Relaxed structures from a DFT study of Ni on Ce's site in CeO2 (Fm-3m)

They can include metastable forms and reference structures, such as a clean host or a free molecule. Learned potentials proposed many of the starting structures, and made any amorphous part.

A periodic cell (Ce19NiO40, charge -2), relaxed in r2SCAN with forces of up to 0.20 eV/Å left:
60
Lattice="-2.7188 5.4377 8.1565 8.1565 5.4377 2.7188 -8.1565 5.4377 -2.7188" pbc="T T T"
O -6.669 6.915 -1.234
Ce -2.736 2.73 -0.004
Ce -5.474 5.437 -0.031
Ce -2.734 8.147 -0.004
O -1.375 4.064 1.341
O 1.329 4.106 1.346
O -1.376 6.813 1.341
O 1.329 6.769 1.346
O -1.373 9.569 1.31
O -4.088 4.076 1.364
O 4.045 4.069 1.369
O -6.81 6.788 1.408
O -4.088 6.8 1.364
O 4.045 6.807 1.368
O -4.099 9.515 1.372
O 1.487 9.399 1.485
Ce 0.031 2.68 2.683
Ce -2.72 5.438 2.718
Ce 2.698 5.439 2.718
Ni 6.932 5.438 2.721
Ce -5.442 8.155 2.732
Ce 0.032 8.196 2.682
Ce -2.723 10.875 2.74
O -9.379 9.405 3.945
O -1.376 4.09 4.021
O 6.784 6.746 4.028
O -1.376 6.787 4.021
O 1.353 4.065 4.068
O -4.09 6.793 4.105
O 1.352 6.81 4.068
O 4.058 6.798 4.091
O -6.734 9.529 4.082
O -4.046 9.507 4.078
O -1.351 9.507 4.069
O 1.345 9.526 4.128
O -4.046 12.244 4.078
O -1.351 12.245 4.07
Ce -5.4 10.876 5.433
Ce -0.002 10.876 5.444
Ce -0.025 5.438 5.454
Ce -2.671 8.11 5.465
Ce 2.714 8.158 5.45
Ce -2.67 13.643 5.465
O -1.224 6.909 6.664
O 1.422 6.784 6.801
O -6.743 9.533 6.787
O -4.06 9.491 6.791
O -1.37 9.541 6.8
O 1.351 9.511 6.816
O 4.067 9.521 6.824
O -6.743 12.219 6.789
O -1.37 12.211 6.799
O 1.351 12.24 6.817
O -4.06 12.261 6.791
O -4.095 6.743 6.851
Ce -2.724 10.876 8.147
Ce -0.033 8.106 8.156
Ce 2.692 10.875 8.159
Ce -0.033 13.644 8.156
O 4.061 9.571 9.569

A periodic cell (Ce19NiO40, charge -2, atomic moments summing to 1.9 μB), relaxed in r2SCAN with forces of up to 0.18 eV/Å left:
60
Lattice="-2.7188 5.4377 8.1565 8.1565 5.4377 2.7188 -8.1565 5.4377 -2.7188" pbc="T T T"
O -6.704 6.892 -1.257
Ce -2.737 2.733 -0.015
Ce -5.477 5.435 -0.033
Ce -2.738 8.141 0.004
O -1.379 4.048 1.337
O -1.381 6.777 1.333
O -4.091 4.074 1.362
O 1.33 4.103 1.358
O 4.05 4.071 1.368
O -6.814 6.786 1.401
O -4.095 6.804 1.35
O 1.335 6.775 1.351
O 4.063 6.796 1.379
O -4.082 9.524 1.365
O -1.36 9.486 1.386
O 1.464 9.421 1.459
Ce 0.018 2.687 2.688
Ce -2.725 5.44 2.71
Ce 2.707 5.435 2.721
Ni 7.278 5.437 2.722
Ce -5.442 8.161 2.721
Ce 0.014 8.182 2.694
Ce -2.724 10.866 2.746
O -1.385 4.087 4.028
O -1.387 6.787 4.03
O 6.757 6.751 4.042
O -9.417 9.429 3.976
O 1.354 4.065 4.071
O -4.099 6.784 4.071
O 1.354 6.803 4.072
O 4.061 6.798 4.092
O -6.756 9.532 4.078
O -4.059 9.509 4.077
O -1.351 9.521 4.097
O 1.343 9.523 4.119
O -4.051 12.242 4.082
O -1.354 12.241 4.07
Ce 2.711 8.151 5.441
Ce -5.417 10.878 5.43
Ce -0.032 5.439 5.454
Ce -2.69 8.12 5.46
Ce -0.005 10.875 5.452
Ce -2.685 13.64 5.468
O -1.247 6.887 6.688
O -4.082 6.824 6.776
O 1.412 6.791 6.8
O -6.755 9.528 6.784
O -4.068 9.53 6.796
O -1.369 9.535 6.815
O 1.355 9.515 6.81
O 4.064 9.52 6.818
O -6.758 12.219 6.784
O -1.373 12.218 6.799
O 1.353 12.245 6.811
O -4.069 12.271 6.793
Ce -0.035 8.115 8.158
Ce -2.718 10.876 8.152
Ce 2.691 10.888 8.15
Ce -0.03 13.637 8.159
O 4.031 9.566 9.557

A periodic cell (Ce19NiO40), relaxed in r2SCAN with forces of up to 0.19 eV/Å left:
60
Lattice="-2.7188 5.4377 8.1565 8.1565 5.4377 2.7188 -8.1565 5.4377 -2.7188" pbc="T T T"
O -6.711 6.911 -1.24
Ce -2.761 2.795 -0.004
Ce -5.504 5.438 -0.027
Ce -2.76 8.08 -0.006
O -1.375 4.056 1.347
O 1.351 4.113 1.348
O -1.375 6.82 1.348
O 1.352 6.763 1.348
O -1.35 9.608 1.266
O -4.094 4.08 1.371
O 4.09 4.064 1.363
O -6.819 6.796 1.406
O -4.094 6.796 1.372
O -4.051 9.508 1.376
O 1.445 9.403 1.478
Ce 0.055 2.718 2.7
Ce -2.713 5.438 2.724
Ce 2.732 5.439 2.714
Ni 6.934 5.437 2.72
Ce -5.439 8.16 2.734
Ce 0.056 8.158 2.7
Ce -2.747 10.877 2.786
O -1.363 4.089 4.028
O 6.801 6.706 3.986
O -1.363 6.789 4.028
O -9.41 9.408 3.951
O -1.36 9.505 4.044
O -1.359 12.248 4.046
O 1.38 4.071 4.064
O -4.089 6.799 4.121
O 1.379 6.805 4.064
O 4.102 6.805 4.095
O -6.752 9.524 4.083
O -4.052 9.517 4.087
O 1.338 9.519 4.126
O -4.052 12.235 4.086
Ce -2.655 8.131 5.449
Ce -5.429 10.876 5.437
Ce -0.009 10.876 5.434
Ce -2.656 13.621 5.45
Ce -0.025 5.438 5.462
Ce 2.717 8.155 5.452
O -1.256 6.904 6.672
O 1.403 6.792 6.803
O -6.772 9.534 6.795
O -4.075 9.481 6.789
O -1.376 9.541 6.791
O 1.348 9.517 6.807
O 4.067 9.515 6.839
O -6.773 12.216 6.795
O -1.375 12.21 6.791
O 1.348 12.234 6.806
O -4.074 12.268 6.789
O -4.069 6.702 6.891
Ce -2.722 10.876 8.149
Ce 2.668 10.875 8.1
Ce -0.042 8.111 8.153
Ce -0.04 13.64 8.153
O 1.374 12.25 9.519
O 4.082 9.608 9.609

A periodic cell (Ce19NiO40, atomic moments summing to 1.9 μB), relaxed in r2SCAN with forces of up to 0.16 eV/Å left:
60
Lattice="-2.7188 5.4377 8.1565 8.1565 5.4377 2.7188 -8.1565 5.4377 -2.7188" pbc="T T T"
O -4.148 4.072 -1.37
O -6.734 6.876 -1.407
Ce -2.664 2.64 -0.004
Ce -5.445 5.444 -0.03
Ce 0.002 5.431 0.006
Ce -2.726 8.136 0.011
O 1.153 9.788 1.235
O -4.061 4.059 1.33
O -6.795 6.794 1.34
O 1.397 6.92 1.348
O -1.373 3.957 1.382
O 1.336 4.147 1.371
O 4.016 4.107 1.373
O -1.331 6.676 1.365
O -4.084 6.778 1.39
O -4.153 9.523 1.357
O -1.536 9.306 1.491
Ce 0.015 2.699 2.712
Ce -2.722 5.409 2.721
Ce 2.717 5.447 2.728
Ce -5.451 8.156 2.727
Ce -0.044 8.187 2.693
Ce -2.686 10.807 2.703
O 7.06 6.572 3.963
O 1.377 9.51 4.005
O -1.376 12.238 4.017
O -1.361 4.081 4.145
O 1.334 4.072 4.082
O -4.093 6.8 4.148
O -1.361 6.816 4.095
O 1.382 6.793 4.073
O 4.177 6.791 4.088
O -6.86 9.527 4.073
O -4.086 9.513 4.08
O -1.342 9.524 4.13
O -4.096 12.242 4.092
O -9.701 9.778 4.208
Ce 2.729 8.157 5.415
Ce -5.442 10.875 5.429
Ce 0.005 10.908 5.428
Ce -0.02 5.469 5.451
Ce -2.712 8.131 5.47
Ce -2.779 13.612 5.456
O 4.09 9.524 6.747
O 1.367 6.812 6.787
O -4.107 9.409 6.801
O 1.381 9.54 6.773
O -1.357 9.583 6.809
O -4.059 12.117 6.81
O -6.773 12.238 6.796
O -1.356 12.344 6.775
O 1.331 12.258 6.792
O -3.841 6.591 6.916
O -1.32 6.869 6.855
Ce -0.04 13.665 8.147
Ni -2.47 5.678 8.166
Ce 0.032 8.204 8.151
Ce 2.748 10.838 8.192
O 3.902 9.313 9.392
O 1.448 12.25 9.51

A periodic cell (Ce19NiO40, atomic moments summing to 3.7 μB), relaxed in r2SCAN with forces of up to 0.19 eV/Å left:
60
Lattice="-2.7188 5.4377 8.1565 8.1565 5.4377 2.7188 -8.1565 5.4377 -2.7188" pbc="T T T"
Ni -7.722 5.849 -2.297
O -4.177 4.07 -1.363
O -6.651 6.961 -1.225
Ce -2.722 2.7 -0.071
Ce -0.008 5.43 0.003
Ce -5.37 5.468 0.045
Ce -2.672 8.189 -0.017
O 1.115 9.812 1.141
O -4.091 4.099 1.333
O -4.078 6.807 1.323
O 1.328 6.975 1.35
O -4.134 9.554 1.347
O -1.381 3.958 1.35
O 4.048 4.086 1.356
O 1.342 4.187 1.376
O -1.346 6.684 1.411
O -6.792 6.771 1.395
O 4.013 6.777 1.363
O -1.507 9.321 1.52
Ce -2.729 5.412 2.712
Ce 2.715 5.469 2.72
Ce -5.424 8.155 2.715
Ce -2.696 10.818 2.708
Ce -0.011 2.759 2.759
Ce -0.073 8.132 2.756
O 7.08 6.621 3.907
O -9.37 9.317 3.926
O -1.374 4.118 4.034
O -4.058 6.77 4.01
O 1.374 9.492 3.976
O -1.377 12.256 4.006
O 1.324 4.059 4.102
O 1.389 6.769 4.08
O 4.19 6.818 4.084
O -6.737 9.539 4.087
O -4.048 9.492 4.075
O -1.348 9.534 4.138
O -4.139 12.211 4.077
O -1.347 6.814 4.206
Ce 2.724 8.146 5.417
Ce -5.444 10.89 5.434
Ce 0.002 10.862 5.423
Ce -0.017 5.378 5.474
Ce -2.782 8.14 5.46
Ce -2.742 13.602 5.457
O -4.246 6.943 6.633
O 4.085 9.49 6.746
O 1.262 6.824 6.781
O -1.353 9.402 6.816
O 1.373 9.522 6.758
O -4.104 9.565 6.797
O -1.349 12.113 6.783
O -6.741 12.238 6.772
O -4.047 12.226 6.824
O 1.362 12.253 6.794
O -1.562 6.613 7.08
Ce 0.003 13.57 8.081
Ce 0.05 8.217 8.161
Ce 2.754 10.867 8.168
O 4.012 9.45 9.43

A periodic cell (Ce19NiO40, charge +2), relaxed in r2SCAN with forces of up to 0.17 eV/Å left:
60
Lattice="-2.7188 5.4377 8.1565 8.1565 5.4377 2.7188 -8.1565 5.4377 -2.7188" pbc="T T T"
O -4.226 6.839 -1.318
Ce 0.014 5.436 0.013
Ce -2.711 8.167 0.022
Ce -2.679 2.704 0.061
Ce -5.347 5.334 0.07
O -1.114 9.815 0.957
O -6.786 6.81 1.113
O 1.389 3.901 1.357
O -4.038 4.055 1.389
O 4.105 4.113 1.379
O -1.325 4.255 1.413
O 1.346 6.682 1.382
O -4.061 6.767 1.436
O -1.366 6.979 1.442
O -3.978 9.488 1.382
O 1.581 9.351 1.61
Ce 2.746 5.436 2.733
Ce -5.42 8.174 2.71
Ce 0.092 8.178 2.739
Ce -2.68 10.962 2.692
Ce -0.078 2.803 2.789
Ce -2.702 5.495 2.786
O -1.371 9.536 3.927
O 1.393 4.11 4.111
O 1.378 6.801 4.096
O 4.065 6.764 4.066
O -6.873 9.53 4.086
O -4.111 9.554 4.095
O -4.065 12.256 4.09
O -1.333 4.098 4.194
O -1.326 6.829 4.237
O -4.064 6.865 4.176
O 1.381 9.533 4.205
O -1.341 12.25 4.185
O 6.686 7.051 4.323
Ce -2.727 8.248 5.403
Ce 0.015 10.899 5.42
Ce 0.061 5.44 5.456
Ce 2.751 8.168 5.468
Ce -5.452 10.868 5.456
Ce -2.718 13.551 5.464
O -1.32 9.496 6.735
O 1.377 12.259 6.692
O 1.341 6.821 6.818
O -4.022 9.439 6.813
O -6.685 9.551 6.808
O 4.094 9.557 6.789
O -4.132 12.201 6.838
O -1.36 12.22 6.84
O -1.444 6.736 6.947
O 1.378 9.545 6.857
O -4.112 6.555 7.061
O -1.588 14.93 7.056
Ce 0.095 8.252 8.148
Ce 2.695 10.919 8.143
Ce -0.021 13.603 8.22
O -1.765 6.396 8.323
O 4.064 9.496 9.416
O 1.35 12.272 9.485
Ni 5.156 10.599 10.356

A periodic cell (Ce19NiO40, charge +2, atomic moments summing to 3.7 μB), relaxed in r2SCAN with forces of up to 0.35 eV/Å left:
60
Lattice="-2.7188 5.4377 8.1565 8.1565 5.4377 2.7188 -8.1565 5.4377 -2.7188" pbc="T T T"
O -4.209 6.847 -1.326
Ce -2.655 2.689 0.036
Ce 0.019 5.441 0.014
Ce -2.723 8.136 0.042
Ce -5.355 5.339 0.062
O -6.789 6.817 1.118
O -1.224 9.66 1.125
O 1.375 3.947 1.369
O -4.043 4.037 1.364
O -1.341 4.202 1.379
O 4.085 4.167 1.4
O -4.068 6.746 1.42
O 1.38 6.729 1.368
O -4.02 9.481 1.394
O -1.346 6.908 1.471
O 1.541 9.424 1.524
Ce 2.748 5.454 2.74
Ce -5.432 8.175 2.706
Ce 0.069 8.206 2.715
Ce -2.673 10.926 2.684
Ce -0.077 2.792 2.774
Ce -2.698 5.478 2.768
O -1.367 9.539 3.967
O -1.33 4.096 4.135
O 1.377 4.119 4.117
O 1.387 6.808 4.07
O 4.094 6.767 4.066
O -4.066 6.874 4.119
O -6.883 9.54 4.095
O -4.106 9.558 4.097
O -1.363 12.249 4.149
O -4.096 12.264 4.087
O 6.764 6.975 4.226
O 1.369 9.532 4.175
O -9.767 9.634 4.183
O -1.335 6.825 4.305
Ce 0.048 5.425 5.44
Ce -2.748 8.241 5.393
Ce 2.745 8.164 5.448
Ce -5.452 10.872 5.447
Ce 0.011 10.927 5.419
Ce -2.752 13.577 5.458
O -1.305 9.522 6.739
O 1.367 12.275 6.698
O 1.325 6.837 6.795
O -4.023 9.41 6.81
O -6.694 9.553 6.806
O 1.419 9.574 6.843
O 4.119 9.569 6.765
O -1.366 12.281 6.833
O -3.947 6.534 6.889
O -4.124 12.132 6.854
O -1.359 6.822 7.254
Ce 2.749 10.917 8.145
Ce 0.155 8.333 8.185
Ce -0.011 13.616 8.202
O -1.746 6.413 8.478
O 3.925 9.333 9.395
O 1.414 12.3 9.486
Ni 5.071 10.494 10.519

A periodic cell (Ce19NiO40, charge +4, atomic moments summing to 3.6 μB), relaxed in r2SCAN with forces of up to 0.18 eV/Å left:
60
Lattice="-2.7188 5.4377 8.1565 8.1565 5.4377 2.7188 -8.1565 5.4377 -2.7188" pbc="T T T"
O -4.273 6.845 -1.324
Ce -2.732 2.805 -0.001
Ce 0.026 5.425 0.012
Ce -5.396 5.32 0.068
Ce -2.746 8.066 0.068
O -6.818 6.796 1.094
O -1.324 9.671 1.27
O 1.436 3.882 1.364
O -4.054 4.074 1.402
O -1.337 4.12 1.361
O 1.374 6.675 1.362
O -4.062 6.754 1.406
O -4.024 9.501 1.371
O -1.347 6.868 1.47
O 1.499 9.36 1.531
Ce 2.792 5.47 2.717
Ni 6.989 5.485 2.747
Ce -5.42 8.18 2.688
Ce -0.048 2.801 2.764
Ce -2.681 5.47 2.782
Ce 0.096 8.139 2.76
Ce -2.751 10.927 2.786
O -9.386 9.387 3.944
O -1.318 4.11 4.036
O 6.851 6.785 4.031
O -1.373 9.55 4.019
O 1.384 4.089 4.077
O 1.437 6.775 4.066
O 4.143 6.807 4.081
O -4.054 6.885 4.106
O -6.737 9.563 4.085
O -4.068 9.566 4.089
O -4.091 12.268 4.116
O -1.373 12.297 4.082
O 1.367 9.501 4.169
O -1.315 6.83 4.327
Ce 0.091 5.361 5.415
Ce -2.738 8.274 5.382
Ce 0.003 10.903 5.392
Ce 2.758 8.164 5.458
Ce -5.459 10.909 5.454
Ce -2.666 13.617 5.479
O 1.363 12.289 6.673
O 1.302 6.872 6.798
O -1.294 9.396 6.755
O -4.038 9.542 6.781
O -6.731 9.569 6.816
O 1.423 9.617 6.813
O -1.393 12.148 6.801
O -4.059 6.764 6.905
O 4.117 9.562 6.868
O -4.151 12.288 6.855
O -1.403 6.605 7.285
Ce 2.739 10.985 8.074
Ce -0.028 13.617 8.149
Ce 0.233 8.369 8.164
O -1.782 6.062 8.358
O 1.535 9.577 9.517
O 1.389 12.292 9.469
O 4.182 9.675 9.655

A periodic cell (Ce19NiO40, charge -4), relaxed in r2SCAN with forces of up to 0.17 eV/Å left:
60
Lattice="-2.7188 5.4377 8.1565 8.1565 5.4377 2.7188 -8.1565 5.4377 -2.7188" pbc="T T T"
O -6.669 6.903 -1.228
Ce -2.686 2.691 0.033
Ce -5.454 5.438 -0.02
Ce -2.684 8.185 0.034
O -1.347 4.103 1.334
O 1.358 4.101 1.348
O -1.347 6.771 1.334
O 1.357 6.774 1.348
O -4.124 9.526 1.345
O -4.072 4.066 1.354
O 4.09 4.07 1.37
O -6.801 6.784 1.419
O -4.071 6.81 1.354
O 4.089 6.804 1.37
O -1.48 9.405 1.484
O 1.487 9.408 1.492
Ce 0.003 2.672 2.688
Ce -2.718 5.437 2.7
Ce 2.707 5.437 2.717
Ce -5.45 8.155 2.718
Ce 0 8.203 2.689
Ce -2.689 10.875 2.689
O -1.366 4.067 4.049
O 1.346 4.07 4.069
O -4.09 6.798 4.061
O -1.367 6.807 4.05
O 1.346 6.807 4.069
O 4.032 6.787 4.065
O -6.823 9.52 4.067
O -4.082 9.514 4.065
O -1.348 9.533 4.129
O 1.355 9.528 4.137
O -9.564 9.563 4.062
O -4.082 12.235 4.065
O -1.347 12.216 4.129
O 6.675 6.909 4.204
Ce 0.007 5.439 5.407
Ce -2.715 8.172 5.417
Ce 2.707 8.158 5.437
Ce -5.432 10.875 5.435
Ce -2.716 13.577 5.416
Ce 0.006 10.874 5.468
O -1.408 6.749 6.782
O -4.034 6.75 6.786
O 1.334 6.793 6.786
O -6.741 9.528 6.78
O -4.057 9.502 6.78
O -1.351 9.492 6.815
O 1.354 9.508 6.829
O 4.066 9.514 6.78
O -6.74 12.223 6.781
O -4.058 12.249 6.781
O 1.354 12.241 6.827
O -1.352 12.255 6.814
Ni -2.721 5.437 6.934
Ce 2.697 10.874 8.144
Ce -0.023 8.112 8.206
Ce -2.715 10.874 8.156
Ce -0.022 13.638 8.204
O 4.122 9.562 9.504

A periodic cell (Ce19NiO40, charge -4, atomic moments summing to 1.9 μB), relaxed in r2SCAN with forces of up to 0.16 eV/Å left:
60
Lattice="-2.7188 5.4377 8.1565 8.1565 5.4377 2.7188 -8.1565 5.4377 -2.7188" pbc="T T T"
O -6.847 6.779 -1.412
O -4.09 6.807 -1.356
Ni 0.001 1.192 0
Ce -2.735 2.714 -0.008
Ce -5.471 5.393 -0.034
Ce 0.003 5.407 0.001
Ce -2.688 8.172 0.01
O -4.095 4.07 1.324
O -1.381 4.052 1.344
O 1.355 6.734 1.341
O -6.793 6.79 1.328
O -4.128 9.522 1.345
O 1.349 4.05 1.381
O 4.038 4.096 1.38
O -1.343 6.735 1.351
O -4.071 6.792 1.363
O -1.48 9.366 1.475
O 1.485 9.371 1.483
Ce -0.011 2.719 2.74
Ce -2.725 5.438 2.709
Ce 2.706 5.439 2.73
Ce -5.439 8.147 2.72
Ce 0.009 8.169 2.688
Ce -2.683 10.827 2.686
O -1.384 4.094 4.037
O 6.85 6.78 4.028
O -9.396 9.368 3.957
O 1.322 4.071 4.098
O -4.08 6.792 4.113
O -1.357 6.801 4.092
O 1.367 6.795 4.076
O 4.107 6.793 4.079
O -6.746 9.526 4.096
O -4.045 9.508 4.062
O -1.331 9.531 4.12
O 1.352 9.523 4.13
O -4.087 12.237 4.088
O -1.362 12.241 4.066
Ce 2.721 8.143 5.435
Ce -2.704 8.158 5.419
Ce -5.423 10.875 5.43
Ce 0.01 10.876 5.45
Ce -0.035 5.391 5.472
Ce -2.723 13.606 5.467
O 4.087 9.525 6.748
O -4.026 6.777 6.849
O -1.408 6.78 6.849
O 1.332 6.795 6.797
O -6.752 9.532 6.779
O -4.065 9.489 6.78
O -1.335 9.489 6.812
O 1.383 9.505 6.835
O -4.072 12.174 6.816
O -1.376 12.174 6.804
O 1.352 12.226 6.793
Ce 0.016 8.155 8.169
Ce 2.752 10.832 8.191
Ce -0.03 13.608 8.15
O 3.954 9.367 9.39
O 1.379 12.243 9.514

A periodic cell (Ce19NiO40, charge -3, atomic moments summing to 0.9 μB), relaxed in r2SCAN with forces of up to 0.10 eV/Å left:
60
Lattice="-2.7188 5.4377 8.1565 8.1565 5.4377 2.7188 -8.1565 5.4377 -2.7188" pbc="T T T"
O -6.668 6.91 -1.241
Ce -2.736 2.729 -0.002
Ce -5.472 5.441 -0.033
Ce -2.737 8.148 -0.002
O -1.377 4.068 1.343
O 1.331 4.103 1.344
O -1.376 6.814 1.341
O 1.329 6.773 1.348
O -1.366 9.567 1.311
O -4.095 4.08 1.363
O 4.049 4.065 1.366
O -6.814 6.783 1.402
O -4.088 6.796 1.359
O 4.045 6.809 1.369
O -4.094 9.515 1.371
O 1.487 9.401 1.482
Ce 0.032 2.685 2.682
Ce -2.722 5.438 2.713
Ce 2.7 5.435 2.718
Ni 6.938 5.438 2.72
Ce -5.442 8.159 2.729
Ce 0.032 8.191 2.682
Ce -2.726 10.876 2.736
O -9.381 9.407 3.949
O -1.379 4.094 4.026
O 6.79 6.746 4.03
O -1.375 6.784 4.022
O 1.346 4.068 4.069
O -4.084 6.791 4.104
O 1.348 6.812 4.07
O 4.058 6.799 4.092
O -6.74 9.532 4.087
O -4.045 9.513 4.085
O -1.349 9.505 4.067
O 1.345 9.526 4.124
O -4.049 12.241 4.085
O -1.351 12.245 4.07
Ce -5.406 10.873 5.434
Ce -0.005 10.878 5.45
Ce -0.019 5.436 5.457
Ce -2.672 8.114 5.463
Ce 2.716 8.154 5.45
Ce -2.67 13.638 5.464
O -1.223 6.906 6.665
O -4.089 6.746 6.849
O 1.42 6.784 6.804
O -6.746 9.534 6.788
O -4.061 9.493 6.79
O -1.371 9.538 6.8
O 1.351 9.506 6.811
O 4.069 9.519 6.822
O -6.743 12.22 6.785
O -1.373 12.214 6.803
O 1.349 12.242 6.813
O -4.063 12.26 6.791
Ce -0.032 8.112 8.156
Ce -2.72 10.874 8.151
Ce 2.689 10.879 8.157
Ce -0.029 13.639 8.156
O 4.067 9.566 9.568

A periodic cell (Ce19NiO40, charge -1, atomic moments summing to 1 μB), relaxed in r2SCAN with forces of up to 0.25 eV/Å left:
60
Lattice="-2.7188 5.4377 8.1565 8.1565 5.4377 2.7188 -8.1565 5.4377 -2.7188" pbc="T T T"
O -6.691 6.907 -1.244
Ce -2.768 2.761 0.017
Ce -5.486 5.439 -0.023
Ce -2.766 8.119 -0.021
O -1.39 4.075 1.343
O 1.325 4.107 1.344
O -1.385 6.843 1.339
O -1.367 9.625 1.257
O -4.1 4.079 1.373
O 4.051 4.068 1.37
O -6.821 6.793 1.402
O -4.095 6.804 1.375
O 1.335 6.762 1.351
O 4.071 6.809 1.368
O -4.076 9.514 1.374
O 1.465 9.397 1.482
Ce 0.036 2.699 2.688
Ce -2.723 5.442 2.722
Ce 2.71 5.44 2.716
Ni 7.048 5.441 2.72
Ce -5.447 8.162 2.732
Ce 0.047 8.173 2.696
Ce -2.756 10.9 2.757
O -1.381 4.093 4.029
O 6.8 6.75 4.023
O -1.378 6.796 4.021
O -9.395 9.415 3.957
O -1.364 9.515 4.034
O 1.366 4.069 4.064
O -4.098 6.799 4.132
O 1.355 6.81 4.064
O 4.063 6.803 4.094
O -6.746 9.522 4.084
O -4.052 9.52 4.082
O 1.334 9.524 4.124
O -4.061 12.246 4.082
O -1.363 12.247 4.061
Ce -2.66 8.135 5.446
Ce -5.423 10.874 5.435
Ce -0.011 10.88 5.441
Ce -0.028 5.439 5.452
Ce 2.704 8.155 5.45
Ce -2.67 13.636 5.463
O -1.249 6.911 6.665
O 1.401 6.784 6.802
O -6.765 9.533 6.795
O -4.08 9.466 6.794
O -1.383 9.547 6.783
O 1.342 9.512 6.807
O 4.054 9.525 6.83
O -6.766 12.217 6.791
O -1.381 12.215 6.797
O 1.348 12.231 6.805
O -4.08 12.254 6.793
O -4.092 6.693 6.902
Ce -2.73 10.878 8.146
Ce 2.658 10.858 8.135
Ce -0.044 8.116 8.153
Ce -0.037 13.632 8.155
O 4.078 9.573 9.574

A periodic cell (Ce19NiO40, charge +1, atomic moments summing to 1 μB), relaxed in r2SCAN with forces of up to 0.21 eV/Å left:
60
Lattice="-2.7188 5.4377 8.1565 8.1565 5.4377 2.7188 -8.1565 5.4377 -2.7188" pbc="T T T"
O -4.223 6.838 -1.32
Ce -2.665 2.684 0.037
Ce 0.012 5.439 0.018
Ce -5.342 5.332 0.063
Ce -2.702 8.179 0.059
O -6.783 6.808 1.106
O -1.238 9.683 1.167
O 1.387 3.914 1.372
O -4.039 4.042 1.382
O 4.105 4.13 1.39
O -1.333 4.213 1.392
O 1.345 6.704 1.373
O -4.061 6.763 1.428
O -1.36 6.908 1.444
O -4.039 9.487 1.388
O 1.562 9.377 1.579
Ce 2.726 5.446 2.738
Ce -5.429 8.173 2.709
Ce 0.049 8.207 2.722
Ce -2.659 10.916 2.687
Ce -0.085 2.79 2.775
Ce -2.704 5.48 2.777
O -1.363 9.534 4.007
O -1.342 4.096 4.139
O 1.364 4.106 4.117
O 1.372 6.807 4.093
O 4.07 6.757 4.058
O -4.074 6.857 4.132
O -6.851 9.538 4.091
O -4.106 9.538 4.102
O -4.06 12.255 4.091
O -1.346 6.819 4.237
O -9.673 9.541 4.204
O 1.383 9.538 4.193
O -1.331 12.251 4.178
O 6.704 7.011 4.286
Ce -2.74 8.216 5.435
Ce 0.01 10.896 5.428
Ce 0.038 5.434 5.466
Ce 2.753 8.155 5.461
Ce -5.438 10.882 5.452
Ce -2.716 13.573 5.466
O 1.365 12.267 6.7
O 1.367 6.825 6.813
O -6.686 9.547 6.805
O -4.023 9.465 6.812
O -1.315 9.528 6.767
O 4.096 9.556 6.801
O -4.125 12.207 6.842
O -1.366 12.243 6.842
O -4.057 6.642 6.917
O 1.387 9.547 6.853
O -1.361 6.811 6.966
Ce 0.111 8.263 8.159
Ce 2.715 10.927 8.156
Ce -0.03 13.624 8.202
O -1.754 6.394 8.312
O 4.049 9.481 9.472
O 1.352 12.276 9.489
Ni 5.154 10.586 10.411

A periodic cell (Ce19NiO40, charge +1, atomic moments summing to 2.7 μB), relaxed in r2SCAN with forces of up to 0.20 eV/Å left:
60
Lattice="-2.7188 5.4377 8.1565 8.1565 5.4377 2.7188 -8.1565 5.4377 -2.7188" pbc="T T T"
O -4.07 4.093 -1.35
O -4.065 6.782 -1.351
O -6.735 6.876 -1.284
Ce -2.765 2.793 0.001
Ce -5.496 5.443 -0.023
Ce -2.764 8.084 0.001
O -1.32 9.62 1.253
O -4.089 4.089 1.375
O -1.371 4.056 1.358
O 1.358 4.102 1.352
O -6.814 6.802 1.382
O -4.088 6.789 1.376
O -1.371 6.819 1.356
O 1.361 6.779 1.354
O 1.416 9.441 1.426
O -4.042 9.506 1.374
Ce 0.05 2.729 2.714
Ce -2.713 5.438 2.742
Ce 2.744 5.438 2.714
Ni 6.994 5.438 2.718
Ce 0.046 8.145 2.714
Ce -5.444 8.162 2.725
Ce -2.757 10.875 2.781
O 6.829 6.694 3.972
O -9.445 9.454 4.004
O -1.371 9.503 4.038
O -1.371 12.247 4.039
O -1.351 4.075 4.054
O 1.381 4.078 4.067
O -4.089 6.802 4.123
O -1.352 6.798 4.051
O 1.378 6.798 4.067
O 4.111 6.808 4.093
O -6.77 9.518 4.082
O -4.062 9.517 4.093
O 1.342 9.508 4.095
O -4.062 12.234 4.092
Ce -2.674 8.143 5.442
Ce 2.712 8.152 5.443
Ce -5.438 10.875 5.439
Ce -0.007 10.875 5.421
Ce -2.675 13.607 5.441
Ce -0.012 5.441 5.46
O -1.287 6.863 6.717
O 1.389 6.795 6.802
O -4.082 9.485 6.797
O -1.375 9.529 6.776
O 1.345 9.518 6.792
O 4.068 9.511 6.842
O -1.374 12.225 6.776
O 1.345 12.232 6.793
O -4.081 12.267 6.796
O -4.049 6.693 6.901
Ce -2.705 10.876 8.15
Ce 2.661 10.875 8.097
Ce -0.032 8.123 8.154
Ce -0.028 13.625 8.153
O 1.381 9.501 9.509
O 1.383 12.249 9.509
O 4.104 9.62 9.621
